Calculated properties

| formula | symmetry | system | functional | remark | result | experiment |
|---|---|---|---|---|---|---|
| Bi12 O20 Ti1 | I23 | - | optB86b-vdW | - | volume 16.0 Å³ per atom | volume 16.09 Å³/atom (293 K, diffraction) |
| spinel CdIn2O4 | - | - | LDA | - | lattice constant a 9.092 Å | a = 9.167 Å (spinel) |
| ilmenite NiTiO3 | - | - | r²SCAN | - | lattice constant a 5.022 Å; lattice constant c 13.740 Å | a = 5.031, c = 13.788 Å (ilmenite, 298 K) |
| EuIG (Eu3Fe5O12) | - | - | r²SCAN+D4 | - | bulk modulus 155 GPa | bulk modulus 155 GPa (garnet, single crystal, 298 K, from single-crystal stiffnesses) |
| sillenite-type Bi12SiO20 | - | - | r²SCANh | - | isotropic shear modulus 30.6 GPa; isotropic Young's modulus 79.4 GPa; isotropic Poisson's ratio 0.295; elastic constant C11 133 GPa; elastic constant C12 30.7 GPa; elastic constant C13 30.7 GPa | shear modulus 33 GPa, Young's modulus 84 GPa, Poisson's ratio 0.28, C11 129.8 GPa (cubic, single crystal, 298 K), C12 30.2 GPa |
| CsCl-type ScIr | - | - | optB86b-vdW | - | volume 16.5 Å³ per atom | volume 16.48 Å³/atom (diffraction) |
| NaCl-type GdAs | - | r2SCAN+rVV10 optimized structure | PBEsol-1/2 | - | calculated least direct gap 0.86 eV | - |
| galenobismutite (PbBi2S4) | - | - | HSE06, Reuss's bound, as under hydrostatic pressure | it relaxed far from the starting structure | bulk modulus 24 GPa | bulk modulus 43.9 GPa (galenobismutite, single crystal, single-crystal X-ray diffraction) |
| O3 Sc1 Tb1 | Pnma | - | B3LYP | - | formation energy -3.88 eV per atom | - |
| NaCl-type BaS | - | - | r²SCAN | - | calculated least direct gap 2.66 eV | smallest direct gap 3.94 eV (NaCl structure, 2 K, at X) |
| A15 Ti3Ir | Pm-3n | - | BEEF-vdW | - | spin moment of Ti 0.00 μB | - |
| alpha-Li3BO3 | - | - | r²SCAN0 | - | lattice constant a 3.218 Å; lattice constant b 9.087 Å; lattice constant c 8.223 Å; cell angle β 100.97 degrees | - |
| Mn3O4 | I41/amd | - | LDA | - | bulk modulus 227 GPa | bulk modulus 137 GPa (hausmannite, powder, isothermal, K' assumed 4, diamond anvil cell XRD) |
| alpha-ThSi2-type LaSi2 | I41/amd | - | r²SCAN0 | - | lattice constant a 4.410 Å; lattice constant c 13.451 Å | a = 4.305, c = 13.84 Å |
| B1 Be4 | P4/nmm | - | r²SCAN | - | volume 7.9 Å³ per atom | volume 8.00 Å³/atom (diffraction) |
| Fe2P-type Pt2Ge | - | - | RPBE | - | lattice constant a 6.849 Å; lattice constant c 3.580 Å | a = 6.683, c = 3.527 Å (Fe2P type) |
| chalcopyrite CuGaTe2 | I-42d | - | AM05 | - | lattice constant a 6.003 Å; lattice constant c 11.987 Å | a = 6.013, c = 11.93 Å (chalcopyrite, 298 K) |
| gamma′-Ni3Al | Pm-3m | - | vdW-DF3-opt2 | - | isotropic shear modulus 90.1 GPa; isotropic Young's modulus 234 GPa; isotropic Poisson's ratio 0.297; elastic constant C11 259 GPa; elastic constant C12 158 GPa; elastic constant C13 158 GPa | shear modulus 77 GPa (γ', polycrystalline average), Young's modulus 201 GPa (γ', polycrystalline average), Poisson's ratio 0.305 (cubic L12, ceramic, 300 K), C11 223 GPa (L1_2, single crystal, 298 K), C12 148 GPa (quoted from Yoo) |
| Ga1 N1 | - | geometry optimized with r2SCAN | QSGW with the vertex | - | calculated band gap 3.89 eV | band gap 3.5 eV (wurtzite) |
| celestite (SrSO4) | - | - | BLYP | - | calculated least direct gap 5.82 eV | - |
| CsOs2O6 | Fd-3m | - | GGA-PBE | - | longitudinal speed of sound 5.74 km/s; transverse speed of sound 3.35 km/s; Debye temperature 449 K | Debye temperature 232 K (β-pyrochlore) |
| Ba6Al4(B6O13)(B6O14)(BO3)2 | P-1 | - | r²SCAN0 | - | calculated band gap 7.35 eV | - |
| Cs | Im-3m | - | rev-vdW-DF2 | - | lattice constant a 5.976 Å | a = 6.14 Å (bcc, 298 K) |
| Dy1 O4 V1 | I41/amd | - | vdW-DF2 | - | elastic constant C33 279 GPa; elastic constant C44 45.0 GPa; elastic constant C66 18.4 GPa | C66 15 GPa (tetragonal I4_1/amd, 298 K, Brillouin scattering) |
| Heusler Ni2TiSn | - | - | r²SCAN | - | lattice constant a 6.076 Å | a = 6.095 Å (full-Heusler cubic, powder) |
| alpha-AlO(OH) | - | - | rev-vdW-DF2 | - | calculated band gap 5.74 eV | - |
| rutile TiO2 | P42/mnm | geometry optimized with r2SCAN | CAM-B3LYP | - | calculated least direct gap 6.50 eV | smallest direct gap 3.2 eV (rutile) |
| TaCl4 | C2/m | - | PBE0 | - | volume 30.7 Å³ per atom | volume 24.57 Å³/atom (diffraction) |
| rock-salt NaF | Fm-3m | - | r²SCAN+rVV10 | - | elastic constant C33 127 GPa; elastic constant C44 28.8 GPa; elastic constant C66 28.8 GPa | C44 28.22 GPa |
| Ba1 S5 Sn2 | Pccn | r2SCAN+rVV10 optimized structure | DD-r²SCANH with spin-orbit coupling | - | calculated band gap 2.90 eV | Ba1 S5 Sn2 (orthorhombic): band gap 2.35 eV (single crystal, approximate value) |
| MgBr2 | P-3m1 | - | HSEsol | - | calculated band gap 5.71 eV | band gap 8.2 eV |
| Ag2 Mo1 O4 | Fd-3m | - | r²SCAN | - | volume 14.3 Å³ per atom | volume 14.45 Å³/atom (298 K, diffraction) |